Simulation summary

Formula  Space group  Case  Functional  Remark  Result  lab value
RbPSe6  #29  -  r²SCAN+D3  -  formation energy from the elements -0.42 eV per atom  -
skutterudite IrAs3  -  -  r²SCAN+D3  -  isotropic modulus of rigidity 99.3 GPa; Young's modulus (isotropic average) 244 GPa; polycrystalline Poisson's ratio ν 0.227; c11 294 GPa; c12 76.3 GPa; c13 76.3 GPa  -
Pt5Se4  #14  -  vdW-DF2  -  average volume per atom 21.5 A^3/atom  volume 18.35 Å³/atom (diffraction)
YB6  #221  -  rev-vdW-DF2  -  bulk elastic modulus 172 GPa  bulk modulus 165.9 GPa (cubic CaB6-type, 300 K, synchrotron X-ray diffraction in diamond anvil cell)
rock-salt NaBr  Fm-3m  -  LAK  -  c33 51.7 GPa; c44 12.5 GPa; c66 12.5 GPa  C44 9.9 GPa (295 K)
Li2EuGeS4  #121  at the r2SCAN geometry  LC-ωPBE  -  theoretical energy gap 7.16 eV  band gap 2.54 eV (tetragonal)
rutile-type NiF2  -  -  PBE+D3  D3 may have made this false  formation energy from the elements -1.68 eV per atom  formation enthalpy -157.2 kcal/mol (298 K)
P2Se5  #14  -  vdW-DF-cx  -  formation energy from the elements 0.02 eV per atom  -